## PtZnGa (space group F-43m)
r²SCAN results
volume: 17 Å^3/atom

## KLaTi2O6 (space group I-42m, no. 121)
r2SCAN+rVV10 results
volume: 12 Å^3/atom

## ZrMoB2 (space group Pmc21, no. 26)
r²SCAN results
volume: 12 Å^3/atom

## SrMnO2 (space group C2/m, no. 12)
r2SCAN+U results
volume: 14 Å^3/atom

## NaCl-type InAs
GGA-PBE results
volume: 24 Å^3/atom
expt.: InAs (F-43m): volume 27.79 Å³/atom (diffraction)

## Ti2Rh2SnSb (space group I-42d)
GGA-PBEsol results
volume: 19 Å^3/atom

## AgPbI3 (space group C2/m, no. 12)
r2SCAN+rVV10 results
volume: 39 Å^3/atom

## Sr7Co2O10 (space group Imm2, no. 44)
r2SCAN+U results
volume: 15 Å^3/atom

## Fe3Cr7O16 (space group P1, no. 1)
HSE06 results
volume: 10 Å^3/atom

## Rb2Ac2SeS3 (space group Pm, no. 6)
r2SCAN+rVV10 results
volume: 33 Å^3/atom

## CsCuCd2Se3 (space group P42/mmc)
r2SCAN+rVV10 results
volume: 28 Å^3/atom

## LiBeSi3N5 (space group P21)
HSE06 results
volume: 9 Å^3/atom

## Li3MnPS (space group I212121)
r²SCAN results
volume: 16 Å^3/atom

## UOs3B2 (space group P6/mmm, no. 191)
r²SCAN results
volume: 13 Å^3/atom
expt.: volume 13.10 Å³/atom (diffraction)

## Mn2Pd4GaSb (space group R-3m, no. 166)
r²SCAN results
volume: 16 Å^3/atom

## Cs2BaBr4 (space group I-42d)
GGA-PBE results
volume: 41 Å^3/atom

## CePtIn4 (space group Cmcm, no. 63)
r²SCAN results
volume: 24 Å^3/atom

## NaInSe2 (space group R-3m, no. 166)
r²SCAN results
volume: 24 Å^3/atom
expt.: volume 23.79 Å³/atom (diffraction)

## Dy2CdO4 (space group Fd-3m)
r²SCAN results
volume: 15 Å^3/atom

## Th2NiPt (space group Amm2, no. 38)
r²SCAN results
volume: 23 Å^3/atom

## Fe5Al4 (space group I4/mmm, no. 139), spin polarisation off
r²SCAN results
volume: 12 Å^3/atom

## MnTcI3Br3 (space group P3)
r2SCAN+U results
volume: 35 Å^3/atom

## Na2Cr3Si2O8 (space group I4)
r2SCAN+U results
volume: 12 Å^3/atom

## HgAu2S4 (space group P-1, no. 2)
r2SCAN+rVV10 results
volume: 23 Å^3/atom